First-principles data

PET-OMat-S (machine-learned potential) predicts that cubic PtRbCsCl6 (F-43m) (P = 1.5 GPa) has a mean atomic volume of 28.1 Å^3/atom.
rigid-ion Morse (force field) predicts that MgZnO2 (R3m) has a mean atomic volume of 11.9 Å^3/atom.
SevenNet-0 (machine-learned potential) predicts that In3Al2As5 (Cm) (+0.75% biaxial strain in the (001) plane) has a mean atomic volume of 27.2 Å^3/atom.
RPBE predicts that orthorhombic Au2O3 (Fdd2) has a mean atomic volume of 14.5 Å^3/atom. In experiments on Au2O3 (Fdd2), the volume is 12.95 Å³/atom (diffraction).
GGA-PBE gives 10H-SiC (P3m1) (+3.6% uniaxial strain along [1-100]) a mean atomic volume of 10.8 Å^3/atom. In the lab, unstrained SiC (P3m1) shows a volume of 10.34 Å³/atom (diffraction).
CHGNet 0.3.0 (machine-learned potential) gives Ge (R-3) (at 8 GPa) a mean atomic volume of 18.7 Å^3/atom. When Ge (Fd-3m) at ambient pressure is measured, the volume is 22.64 Å³/atom (298 K, diffraction).
GGA-PBE gives rhombohedral Co3Pd2 (R-3m) a mean atomic volume of 12.9 Å^3/atom.
PET-OMat-S (machine-learned potential) predicts that TaNb2V3N6 (Pm) (-1% uniaxial strain along [010]) has a mean atomic volume of 9.8 Å^3/atom.
LDA predicts that AuInS2 (P3m1) has a mean atomic volume of 23.5 Å^3/atom.
GGA-PBEsol predicts that ferroelectric LiTaO3 (R3c) (-1% uniaxial strain along [11-20]) has a mean atomic volume of 10.5 Å^3/atom. Experiment gives unstrained LiTaO3 (R3c) a volume of 10.57 Å³/atom (293 K, diffraction).
GGA-PBE predicts that monoclinic Zn2Mg2S3Se (Pm) has a mean atomic volume of 22.5 Å^3/atom.
r²SCAN predicts that MoPt2-type Pt2V has a mean atomic volume of 14.4 Å^3/atom. As measured, it has a volume of 14.39 Å³/atom (diffraction).
rigid-ion Morse (force field) gives tetragonal SnZrSr2O6 (P4/m) (ε_biax = +1% in the (110) plane) a mean atomic volume of 14.0 Å^3/atom.
GGA-PBE gives orthorhombic BiSbO4 (Cmmm) (P = 8 GPa) a mean atomic volume of 14.0 Å^3/atom. Measurements on BiSbO4 (C2/c) at ambient pressure find a volume of 12.86 Å³/atom (293 K, diffraction).
r²SCAN predicts that trigonal GaRhLi2O4 (P-3m1) has a mean atomic volume of 11.4 Å^3/atom.
GGA-PBEsol predicts that tetragonal Sr2H2ClBr (P4mm) has a mean atomic volume of 19.9 Å^3/atom.
PET-MAD-S 1.6 (machine-learned potential) gives monoclinic MoTi3Si3Ge (Pm) a mean atomic volume of 14.8 Å^3/atom.
r²SCAN gives orthorhombic Sn2ScCuO6 (Amm2) a mean atomic volume of 13.1 Å^3/atom.
GGA-PBE gives Sn3SeTe2 (P-3m1) (at 4 GPa) a mean atomic volume of 28.8 Å^3/atom.
GGA-PBEsol predicts that FeB-type YPt (Pnma) has a mean atomic volume of 21.4 Å^3/atom.
AM05 gives trigonal Cu3VTi2 (P3m1) (P = 2 GPa) a mean atomic volume of 13.0 Å^3/atom.
r²SCAN+rVV10 predicts that rhombohedral GeSb2S4 (R3m) (P = 6 GPa) has a mean atomic volume of 20.7 Å^3/atom.
PBE+D3(BJ) predicts that In4PAs2Sb (Amm2) has a mean atomic volume of 29.4 Å^3/atom.
MACE-MPA-0 (machine-learned potential) predicts that tetragonal Cd2TeS (P4/mmm) has a mean atomic volume of 25.1 Å^3/atom.
GGA-PBE predicts that monoclinic SnGe3Si2N8 (Pm) (ε_biax = -0.5% in the (001) plane) has a mean atomic volume of 12.5 Å^3/atom.
LDA gives tetragonal GaIn3Se4 (I-42m) a mean atomic volume of 24.8 Å^3/atom.
GGA-PBEsol gives orthorhombic MoW (Cmmm) a mean atomic volume of 15.5 Å^3/atom.
r²SCAN+rVV10 predicts that cubic BiNiCu2 (Fm-3m) has a mean atomic volume of 14.9 Å^3/atom.
r²SCAN gives Pb2SeTe (R-3m) a mean atomic volume of 32.1 Å^3/atom.
r²SCAN gives monoclinic Co2GeSi (P2_1) (+1.2% axial strain in the [001] direction) a mean atomic volume of 11.3 Å^3/atom.
GGA-PBE predicts that BaAg2Ga (R-3m) has a mean atomic volume of 27.4 Å^3/atom.
GGA-PBEsol gives tetragonal GaFeLa2O6 (P4/mmm) a mean atomic volume of 11.3 Å^3/atom.